S3Sb4Te3 (C2/m), +1% biaxial strain in the (001) plane / PBE+D3(BJ) / volume: 28.6 Å³ per atom
β-quartz O2Si / BKS (force field) / energy relative to the P3221 structure: 11.43 meV/atom
Ba2ScTaO6 (Fm-3m), on the lattice of Ba2YTaO6 / r2SCAN meta-GGA / theoretical smallest direct gap: 3.439 eV; vs expt.: unstrained Ba2ScTaO6 (Fm-3m): band gap = 4.66 eV (powder, diffuse reflectance)
MgO2Sn, 2D sheet, +2% biaxial strain in its plane / HSE06@PBE / theoretical smallest direct gap: 3.265 eV